Calculated properties

CaC2N2S2 [C2/c] by HSE -> volume 17.7 Å³/atom; vs expt.: volume 17.37 Å³/atom (diffraction)
eta-Sn4Au [No. 68], (010)-plane biaxial strain: +0.8% by SevenNet-l3i5 (machine-learned potential) -> lowest optical phonon at the zone centre (negative if imaginary) 23.32 cm⁻¹
Al2Na2Se3S [No. 1] by HSE -> density 3.021 g/cm³, mean distance to the nearest neighbour 2.463 Å, lattice constant a 6.132 Å, lattice constant b 6.347 Å, lattice constant c 6.512 Å, mean distance from Se to its 2 nearest neighbours 2.399 Å
Re2CaO8 [No. 164] by LDA+U (remark: doubtful: it relaxed to a cell whose proportions differ from the given one's by over 8%) -> bulk modulus 45 GPa
AuSn [Cmcm] by r2SCAN-L -> density of states within about 0.2 eV of the Fermi level 0.447 states/eV per atom, mean Fermi velocity 10.44 10⁵ m/s
In3NAs2 [No. 156] by r²SCAN -> lattice constant a 4.052 Å, lattice constant c 10.07 Å, density 5.894 g/cm³, mean distance to the nearest neighbour 2.405 Å
Ce2FeCo3P4 [C222] by GGA-PBEsol -> energy of mixing from CeFe2P2 and CeCo2P2 in the I4/mmm structure 12.44 meV/atom, Poisson's ratio (Hill average) 0.235, longitudinal speed of sound in a polycrystal 5.633 km/s, transverse speed of sound in a polycrystal 3.313 km/s, elastic Debye temperature 455.6 K
WC-type NbN, under 2.5 GPa pressure by PET-OMAD-S (machine-learned potential) -> elastic constant C44 189.8 GPa, Poisson's ratio (Hill average) 0.242, longitudinal speed of sound in a polycrystal 8.181 km/s, transverse speed of sound in a polycrystal 4.776 km/s, elastic Debye temperature 718.4 K; vs expt.: NbN (hexagonal epsilon-NbN, P63/mmc) at ambient pressure: Poisson's ratio 0.272 (ceramic, 300 K, ultrasonic interferometry), longitudinal speed of sound 8.77 km/s (ceramic, 300 K, ultrasonic interferometry), transverse speed of sound 4.91 km/s (ceramic, 300 K, ultrasonic interferometry); NbN (phase not stated) at ambient pressure: Debye temperature 309 K
SrW2Si2C [P4/mmm] by MACE-MPA-0 (machine-learned potential) -> volume 16.8 Å³/atom
InFe2Mn [No. 225] by GGA-PBEsol (remark: not the ground state; doubtful: the cells may be in different spin or electronic states, so their differences needn't come from the stated change) -> lowest optical phonon at the zone centre (negative if imaginary) 144.6 cm⁻¹
SbGaF6 [No. 148] by r²SCAN -> volume 14.2 Å³/atom
SrN3Cl [P21/m] by r²SCAN -> volume 17.0 Å³/atom